Calculated properties

## Al2Pt5Y in I4/mmm, no. 139, point defect V_Y^{0}, μ_Y at the Y-rich limit
DFT (r2SCAN) results
remark: ends as Al on Y's site beside a vacancy of Al
formation energy E_f: 4.46 eV

## PdP2 in C2/c
HSE06 with spin–orbit coupling results
intrinsic thermopower along the most conductive direction at 600 K: -599 μV/K
intrinsic thermopower along the most conductive direction at 900 K: -361 μV/K
zero-doping Seebeck coefficient at 600 K in the second most conductive principal direction: -487 μV/K
zero-doping Seebeck coefficient at 900 K in the second most conductive principal direction: -346 μV/K
undoped Seebeck coefficient along the third-best conducting direction at 600 K: 659 μV/K
undoped Seebeck coefficient along the third-best conducting direction at 900 K: 388 μV/K

## O4TeZn in Pbcn, no. 60
DFT (r2SCAN) results
polaron-renormalized hole effective mass: 3.9 m0

## ZrMn3 in R-3m
r2SCAN with spin–orbit coupling results
magnetic anisotropy constant K: 0.36 MJ/m³
magnetocrystalline anisotropy (MCA): 0.048 meV per magnetic atom

## Ca2O4Ti in Pnma, no. 62, point defect Ti_i, growth conditions most conducive to defect formation
r2SCAN with HSE06 band edges results
remark: further charges may be stable
defect formation energy at mid-gap: 0.17 eV

## C6H3ClN3S2Se2 in P2_12_12_1, no. 19
r2SCAN+rVV10 results
shortest C–H distance: 1.09 Å
shortest C–N distance: 1.31 Å
nearest-neighbour C–C distance: 1.38 Å
shortest N–S distance: 1.65 Å
shortest C–Cl distance: 1.72 Å
shortest C–Se distance: 1.87 Å

## Cu3AuZn6 in P21/m, 197Au Mössbauer spectrum
DFT (r2SCAN) results
QS(Au): -0.35 mm/s
electric field gradient (EFG) V_zz at gold nuclei: -2.98 ×10²¹ V/m²
asymmetry parameter of the electric field gradient at Au: 0.84

## Br6PaSe4 in P-1, no. 2
r2SCAN+rVV10 results
electron effective mass: 23.00 m0

## PtSi3As2 in P1, Pt vacancy, site 1a at 0 0 0
hybrid DFT (HSE06) results
transition level ε(0/−1) measured from the VBM: 0.53 eV
transition level ε(0/−1) measured down from the CBM: 0.23 eV

## F8Hg2Rb in C2/m, no. 12
r2SCAN+rVV10 results
electric field gradient (EFG) V_zz at mercury nuclei: 12.5 ×10²¹ V/m²
asymmetry parameter of the electric field gradient at Hg: 0.63

## BaCClNS in P2_1/m, no. 11, T = 300 K
DFT (r2SCAN) results
b-direction phonon thermal conductivity k_ph: 1.7 W m-1 K-1
lattice thermal conductivity along the c axis: 0.97 W m-1 K-1

## MgO12V5 in P1, no. 1
r2SCAN+U results
r.m.s. amplitude of vibration of magnesium parallel to the a axis at 298 K: 0.095 Å
Mg rms displacement from equilibrium along b, ⟨u_b²⟩^(1/2), at 298 K: 0.084 Å
root-mean-square displacement of magnesium along the c axis at 298 K: 0.088 Å
r.m.s. amplitude of vibration of vanadium parallel to the a axis at 298 K: 0.081 Å
V rms displacement from equilibrium along b, ⟨u_b²⟩^(1/2), at 298 K: 0.089 Å
root-mean-square displacement of vanadium along the c axis at 298 K: 0.086 Å

## Al4CN2O in I-42m, no. 121
DFT (r2SCAN) results
powder SHG coefficient: 0.40 pm/V
maximum second-order NLO coefficient d for co-polarized fundamental and SH waves: 0.55 pm/V
Miller's ratio: 0.008 pm/V

## Ca2IrPd3Sb4 in P-4m2, no. 115
DFT (r2SCAN) results
Ir quadrupolar coupling constant C_Q (absolute value): 165 MHz
position of the highest-frequency peak in the iridium NQR spectrum: 82.6 MHz

## Sc2Pd5Au in Pbam, 197Au Mössbauer spectrum
DFT (r2SCAN) results
QS(Au): -1.66 mm/s
electric field gradient (EFG) V_zz at gold nuclei: -15.7 ×10²¹ V/m²
asymmetry parameter of the electric field gradient at Au: 0.02

## Rb2MnSeS2 in C2/m
r2SCAN+rVV10 shifted to the HSE06 gap results
α at 589 nm (direct transitions only): 5.5 per μm
η_max of an ideal 0.5 μm thick solar cell (direct transitions only): 28.4 %

## AuLa3Ni8 in R3m, no. 160, 197Au Mössbauer spectrum
DFT (r2SCAN) results
QS(Au): -0.25 mm/s
electric field gradient (EFG) V_zz at gold nuclei: -2.33 ×10²¹ V/m²
asymmetry parameter of the electric field gradient at Au: 0.00

## Mn2Pd8Al in C2/m
r2SCAN with spin–orbit coupling results
magnetic anisotropy constant K: 0.054 MJ/m³
magnetocrystalline anisotropy (MCA): 0.027 meV per magnetic atom

## potassium hexafluoroaurate (KAuF6) in R-3m, no. 166, 197Au Mössbauer spectrum
DFT (r2SCAN) results
QS(Au): 0.06 mm/s
electric field gradient (EFG) V_zz at gold nuclei: 0.59 ×10²¹ V/m²
asymmetry parameter of the electric field gradient at Au: 0.00

## Au2K2S4Sn in P-1, no. 2
r2SCAN with spin–orbit coupling results
electrical conductivity per relaxation time σ/τ of the undoped material at 900 K: 2.1e-05 ×10¹⁸ per Ω m s

## sapphire (aluminium oxide), point defect Re_Al
r2SCAN with HSE06 band edges results
transition level ε(+1/0) measured from the VBM: 4.92 eV
transition level ε(+1/0) measured down from the CBM: 3.18 eV
transition level ε(0/−1) measured from the VBM: 6.19 eV
transition level ε(0/−1) measured down from the CBM: 1.91 eV
transition level ε(−1/−2) measured from the VBM: 7.21 eV
transition level ε(−1/−2) measured down from the CBM: 0.89 eV

## Pt3Sn(111) coating on Mo-terminated MoB2(0001)
r2SCAN+rVV10 results
work of adhesion (limited to the metal's work of cohesion): 2.75 J m-2

## Cu3O19Ta7 in P6_3/m, no. 176, holes
hybrid DFT (HSE06) results
thermopower at 300 K for a doping level of 1e+18 cm⁻³: 668 μV/K
thermopower at 300 K for a doping level of 1e+19 cm⁻³: 471 μV/K
thermopower at 300 K for a doping level of 1e+20 cm⁻³: 277 μV/K
thermopower at 300 K for a doping level of 1e+21 cm⁻³: 110 μV/K

## CrRbTe2 in R3m, no. 160
r2SCAN with spin–orbit coupling results
orbital moment of Cr for c-axis magnetisation: 0.029 μB
μ_orb of Cr (spins ∥ a): 0.020 μB

## CaAgGaF6 in P-31c, holes
HSE06 with spin–orbit coupling results
remark: The holes are so heavy that they may hop rather than move in bands, which the calculation assumes
maximum S²σ/τ at 300 K: 14 ×10¹⁰ W/(m K² s)
maximum S²σ/τ at 600 K: 12 ×10¹⁰ W/(m K² s)

## ordered W0.5Mo0.5Te2 in P-6m2, no. 187
r2SCAN with spin–orbit coupling results
spin splitting of the valence band: 570 meV

## Sc2CoPt in P4/mmm
DFT (r2SCAN) results
electric field gradient (EFG) V_zz at platinum nuclei: 16.1 ×10²¹ V/m²
asymmetry parameter of the electric field gradient at Pt: 0.00

## B4Hf2Mn5 in Fmmm, no. 69
r2SCAN with spin–orbit coupling results
magnetic anisotropy constant K: 0.35 MJ/m³
magnetocrystalline anisotropy (MCA): 0.068 meV per magnetic atom

## ferrous iodide (FeI2) in C2/m, no. 12
hybrid DFT (HSE06) results
max. abs. magnetic moment per Fe atom (within atomic spheres): 3.64 μB
experimental value: FeI2 (P-3m1): ordered moment = 3.7 μB (for Fe)

## CsRb3Au6S5 in P31m, 197Au Mössbauer spectrum
r2SCAN+rVV10 results
QS(Au): -5.47 mm/s
electric field gradient (EFG) V_zz at gold nuclei: -51.5 ×10²¹ V/m²
asymmetry parameter of the electric field gradient at Au: 0.08

## IrNi2Sc4 in R-3m, no. 166, 193Ir Mössbauer spectrum
DFT (r2SCAN) results
QS(Ir): 0.19 mm/s
electric field gradient (EFG) V_zz at iridium nuclei: 1.21 ×10²¹ V/m²
asymmetry parameter of the electric field gradient at Ir: 0.00

## In0.3125Al0.6875As0.3125P0.6875/AlAs interface, pseudomorphic on GaAs(110)
HSE06 with spin–orbit coupling results
conduction band offset (second layer relative to the first layer): -0.023 eV